DFT results

According to PBEsol, orthorhombic CuGaV2 (Ama2) has an E_f of 0.0 eV/atom.
At the PBEsol level, hexagonal Cr6Ge6Zr (P6/mmm) shows an E_f of -0.3 eV/atom.
According to HSE06, orthorhombic LaGaO3 (lanthanum gallate) (Imma) has an E_f of -2.8 eV/atom.
According to SCAN+rVV10, CsNa2BiSe4 (I-42m) has an E_f of -0.8 eV/atom.
According to PBEsol, GeSnO4 (C2) has an E_f of -1.5 eV/atom.
At the TPSS level, hexagonal InBi (indium bismuthide) (P-6m2) shows an E_f of 0.0 eV/atom.
At the r2SCAN level, MgCdZnHgS4 (Pmm2) shows an E_f of -0.9 eV/atom.
At the PET-MAD-S 1.6 (machine-learned potential) level, trigonal GeSSb4Te6 (P-3m1) (remark: doubtful: it includes the strain energy of another functional's geometry) shows an E_f of -0.1 eV/atom.
At the MACE-MPA-0 (machine-learned potential) level, orthorhombic NbS3 (niobium trisulfide) (Cmcm) (remark: doubtful: it includes the strain energy of another functional's geometry) shows an E_f of -0.7 eV/atom.
According to HSE06+D3(BJ), orthorhombic Br2I2Ir (Cmmm) (remark: doubtful: it includes the strain energy of another functional's geometry) has an E_f of -0.5 eV/atom.
According to HSE06, rhombohedral Ag2Au5 (R-3m) (remark: doubtful: it includes the strain energy of another functional's geometry) has an E_f of 0.0 eV/atom.
According to MACE-MPA-0+D3(BJ) (machine-learned potential), orthorhombic KCO2H (Cmcm) has an E_f of -1.5 eV/atom. Measurements on KCO2H (Cmcm) find a formation enthalpy of -679.7 kJ/mol (298.15 K, critically evaluated thermochemical data).
At the MACE-MPA-0 (machine-learned potential) level, orthorhombic As3Ga2In3Sb2 (Imm2) shows an E_f of -0.2 eV/atom.
According to HSE06, tetragonal Au2Ni5Sn (I4/mmm) has an E_f of 0.0 eV/atom.
At the rMS-RPBEl level, PtNi6Ge (P-6m2) (spins ferromagnetic) (remark: doubtful: it includes the strain energy of another functional's geometry) shows an E_f of -0.2 eV/atom.
At the LDA+SOC level, trigonal B2GaNSb2 (P3m1) (remark: doubtful: it includes the strain energy of another functional's geometry) shows an E_f of 0.1 eV/atom.
According to PBEsol, tetragonal Ba2CoNNa (P4/mmm) has an E_f of -0.2 eV/atom.
At the LDA level, trigonal Ge2Lu2O5 (P-3m1) shows an E_f of -2.4 eV/atom.
According to BEEF-vdW, triclinic ordered Zr0.5Ti0.5Te3 (P-1) (remark: doubtful: it includes the strain energy of another functional's geometry) has an E_f of -0.6 eV/atom.
At the MACE-MPA-0 (machine-learned potential) level, hexagonal La3NiRh2Sn3 (P-62m) shows an E_f of -0.8 eV/atom.
According to PET-OMat-S+D3(BJ) (machine-learned potential), Sn4SiS4Se6 (P3m1) has an E_f of -0.4 eV/atom.
At the r2SCAN level, K3Ba6SbP2O3 (C2/m) shows an E_f of -1.6 eV/atom.
According to LDA, triclinic C10H8Br2F2Sb2Pt (P-1) (remark: doubtful: it includes the strain energy of another functional's geometry) has an E_f of 0.0 eV/atom.
According to r2SCAN+rVV10, trigonal Mo3Se8Ta (P-3m1) has an E_f of -0.6 eV/atom.